DFT results

Task: estimate the HSE06 result for V₂CuO₆ (P1̄, #2).
Answer: highest spin moment of any atom 0.707 μ_B
Experiment gives it an ordered moment of 0.7 μB (triclinic, for Cu, 0 K, powder neutron diffraction with NMR extrapolation).

Task: estimate the PBEsol+U result for AgEuSeF (P4/nmm, #129).
Answer: highest spin moment of any atom 6.736 μ_B

Q: What does RS-DDH give for Ga₃GdO₆ (R3, #146)?
A: The highest spin moment of any atom is 6.842 μ_B.

Q: What does WC give for SnMnSr₂O₆ (I4/m, #87) (-2.4% biaxial strain in the (001) plane)?
A: The highest spin moment of any atom is 2.618 μ_B.

Q: What does HSE06 give for TaTi₃O₇ (C222₁, #20)?
A: The highest spin moment of any atom is 0.750 μ_B.

Task: estimate the rMGGAC result for MgMnC₂O₆ (R3̄, #148).
Answer: highest spin moment of any atom 4.629 μ_B

Q: What does MS-B86bl give for TiMnF₆ (Fm3̄m, #225)?
A: The highest spin moment of any atom is 4.626 μ_B.

Task: estimate the rVV10 result for GeCrTe3 (R-3).
Answer: highest spin moment of any atom 3.107 μ_B
In experiments on it, the ordered moment is 3 μB (layered van der Waals crystal, ferromagnetic, single crystal, for Cr, 10 K, magnetization).

Q: What does mTASK give for VHgCdO₄ (Cm, #8)?
A: The highest spin moment of any atom is 1.219 μ_B.

Q: What does r2SCAN give for Mn₂La₂O₃Te₂ (I4/mmm, #139) (-2.4% biaxial strain in the (100) plane) (remark: doubtful: the result may have an error that comes from the set-up or the analysis)?
A: The highest spin moment of any atom is 4.129 μ_B.

Task: estimate the PBEsol+SOC result for BaFeSeO6 (P312).
Answer: highest spin moment of any atom 1.669 μ_B and highest atom-resolved orbital moment mL in absolute value 0.002 μ_B

Task: estimate the HSE03 result for FeCu₂Br₄ (I4̄2m, #121).
Answer: highest spin moment of any atom 3.622 μ_B

Task: estimate the HSE06 result for GaInMo₂O₈ (Imm2, #44).
Answer: highest spin moment of any atom 0.692 μ_B

Q: What does r2SCAN give for SrFe2O6 (P-31m) (on the lattice of SrRu2O6)?
A: The highest spin moment of any atom is 2.627 μ_B.

Q: What does HSE06 give for rhombohedral V₂O₃ (-3.6% biaxial strain in the (10-10) plane)?
A: The highest spin moment of any atom is 1.633 μ_B, the E_strain is 27.80 meV atom⁻¹ and the mean biaxial stress (tension positive) is -12.40 GPa.
As measured, unstrained V2O3 (R-3c) has an ordered moment of 1.2 μB (for V).

Q: What does HSE06 give for NiMo3Se8 (R-3) (remark: doubtful)?
A: The highest spin moment of any atom is 2.082 μ_B.

Q: What does HSE06 give for W2NbVTe8 (Imm2)?
A: The highest spin moment of any atom is 1.850 μ_B.

Task: estimate the HSE06+D3(BJ) result for VSe₂ (R3m, #160) (at 4 GPa).
Answer: highest spin moment of any atom 1.115 μ_B

Q: What does WC give for FeLiF₄ (Cmmm, #65)?
A: The highest spin moment of any atom is 3.954 μ_B.

Q: What does LDA give for AlAu₂Ce (Fm3̄m, #225)?
A: The highest spin moment of any atom is 0.003 μ_B.

Task: estimate the PBEsol result for AgGdO₂ (R3̄m, #166).
Answer: highest spin moment of any atom 6.845 μ_B

Task: estimate the HISS result for MnO (P63mc) (on the lattice of CdO).
Answer: highest spin moment of any atom 4.467 μ_B
Experimentally, unstrained MnO (Fm-3m) has an ordered moment of 4.79 μB (for Mn).

Q: What does PBEsol+SOC give for Mg3Sc4Ir (P4/mmm) (remark: doubtful)?
A: The highest spin moment of any atom is 0.038 μ_B.

Task: estimate the AK13 result for TaFeBa₂O₆ (Fm3̄m, #225) (remark: not the ground state).
Answer: highest spin moment of any atom 4.128 μ_B